Simulation summary

- ScKF4 [P4/mmm]: DFT-PBEsol (remark: without LO-TO splitting) highest-frequency Γ mode without LO–TO splitting 453 1/cm
- AlN (aluminum nitride) [P4_2/mnm], uniaxially strained by -3% along [110]: DFT-PBEsol calculated minimum direct band gap 3.778 eV; vs lab value: AlN (F-43m): smallest direct gap = 5.93 eV (film, spectroscopic ellipsometry)
- Pb6S2Se3Te [C2/m]: optB88-vdW calculated band gap E_g 0.25 eV
- Hg4MgSe2Te3 [Imm2]: DFT-PBEsol (remark: without LO-TO splitting) highest-frequency Γ mode without LO–TO splitting 266 1/cm
- Ac4SeS3Cl4 [P-43m]: EV93 (remark: doubtful) reciprocal of the direction-averaged inverse hole effective mass 1.582 m_0
- Ge3S5Se [Cm], +3% biaxial strain parallel to (001): r2SCAN+rVV10 cell volume per atom 21.2 A^3/atom
- Ni2SnPbO6 [R3]: DFT-r2SCAN magnetic moment per atom 0.40 Bohr magnetons per atom
- NbSO [Pm]: DFT (LDA) (remark: doubtful: it includes the strain energy of another functional's geometry) ΔE_mix vs. R3m NbO2 and R3m NbS2 4.050 meV atom⁻¹